Q: What does PBE+D3(BJ) give for WTiMo2Te8 (Pm) (+3% biaxial strain in the (010) plane)?
A: The lattice constant a is 6.606 Å, the lattice constant b is 3.396 Å, the c lattice constant is 13.50 Å, the crystal density is 7.939 g/cc, the average nearest-neighbour interatomic distance is 2.739 Å and the shortest center-to-vertex distance in the Ti coordination polyhedron is 2.724 Å.

Task: estimate the PBEsol result for orthorhombic calcium dibromide (-0.5% uniaxial strain along [010]).
Answer: lattice constant a 6.525 Å, lattice constant b 6.816 Å, c lattice constant 4.306 Å, crystal density 3.466 g/cc, average nearest-neighbour interatomic distance 2.870 Å and shortest center-to-vertex distance in the Ca coordination polyhedron 2.870 Å
In experiments on CaBr2 (Pnnm), a = 6.584, b = 6.871, c = 4.342 Å (diffraction, on the paper's own axes). In experiments on unstrained CaBr2 (orthorhombic, Pnnm), the density is 3.353 g/cm³ (298 K).

Q: What does PBEsol give for Ge3Si3N8 (Cc) (+3% biaxial strain in the (001) plane)?
A: The lattice constant a is 8.254 Å, the lattice constant b is 14.29 Å, the c lattice constant is 5.680 Å, the crystal density is 4.108 g/cc, the average nearest-neighbour interatomic distance is 1.781 Å and the shortest center-to-vertex distance in the N coordination polyhedron is 1.743 Å.

Task: estimate the PBEsol result for ZnCdCs2O3 (Pc, #7) (+3% biaxial strain in the (100) plane).
Answer: lattice constant a 6.176 Å, lattice constant b 6.705 Å, c lattice constant 7.165 Å, crystal density 6.126 g/cc, average nearest-neighbour interatomic distance 2.271 Å and shortest center-to-vertex distance in the Cs coordination polyhedron 2.801 Å

Task: estimate the PBEsol result for hafnium(IV) oxide (Pca21, #29) (+1.6% biaxial strain in the (010) plane).
Answer: lattice constant a 5.288 Å, lattice constant b 4.942 Å, c lattice constant 5.101 Å, crystal density 10.49 g/cc, average nearest-neighbour interatomic distance 2.055 Å and shortest center-to-vertex distance in the O coordination polyhedron 2.024 Å
When unstrained HfO2 (phase not stated) is measured, the density is 10.2 g/cm³.

Task: estimate the PBEsol result for ZnHgSeTe (P2, #3).
Answer: lattice constant a 7.320 Å, lattice constant b 4.283 Å, c lattice constant 9.616 Å, crystal density 7.809 g/cc, average nearest-neighbour interatomic distance 2.551 Å and angle between the a and c axes of the conventional cell 90.40 °

Task: estimate the PBE result for SnPbSTe (Pmmn, #59) (+1.2% uniaxial strain along [001]).
Answer: lattice constant a 4.334 Å, lattice constant b 6.245 Å, c lattice constant 8.878 Å, crystal density 6.712 g/cc, average nearest-neighbour interatomic distance 2.995 Å and shortest center-to-vertex distance in the S coordination polyhedron 2.881 Å

Q: What does PBE give for VTi3B4 (Pm, #6)?
A: The lattice constant a is 4.509 Å, the lattice constant b is 3.022 Å, the c lattice constant is 6.011 Å, the crystal density is 4.821 g/cc, the average nearest-neighbour interatomic distance is 2.056 Å and the angle between the a and c axes of the conventional cell is 90.74 °.

Task: estimate the PBE result for C16 NiZr2 (-0.8% biaxial strain in the (001) plane).
Answer: lattice constant a 6.450 Å, c lattice constant 5.287 Å, crystal density 7.283 g/cc, average nearest-neighbour interatomic distance 2.715 Å, shortest center-to-vertex distance in the Ni coordination polyhedron 2.643 Å and largest Ni–ligand distance in the first coordination shell 2.751 Å
As measured, unstrained NiZr2 (I4/mcm) has a density of 7.234 g/cm³ (single crystal, 293 K). As measured, unstrained NiZr2 (I4/mcm) has a = 6.487, c = 5.266 Å (diffraction).

Task: estimate the PBEsol result for Ni2CoSi6 (Immm, #71).
Answer: lattice constant a 3.778 Å, lattice constant b 5.349 Å, c lattice constant 11.32 Å, crystal density 5.005 g/cc, average nearest-neighbour interatomic distance 2.302 Å and shortest center-to-vertex distance in the Si coordination polyhedron 2.295 Å

Task: estimate the PBE+D3(BJ) result for Mo2Se3Te (P3m1) (-2% biaxial strain in the (0001) plane).
Answer: lattice constant a 3.264 Å, c lattice constant 13.07 Å, crystal density 7.657 g/cc, average nearest-neighbour interatomic distance 2.550 Å, shortest center-to-vertex distance in the Te coordination polyhedron 2.697 Å and largest Te–ligand distance in the first coordination shell 2.697 Å

Task: estimate the PBEsol result for GaLiCs2H4F2 (C2/m, #12) (+1% uniaxial strain along [001]).
Answer: lattice constant a 10.61 Å, lattice constant b 6.014 Å, c lattice constant 5.007 Å, crystal density 3.997 g/cc, average nearest-neighbour interatomic distance 2.046 Å and shortest center-to-vertex distance in the H coordination polyhedron 1.724 Å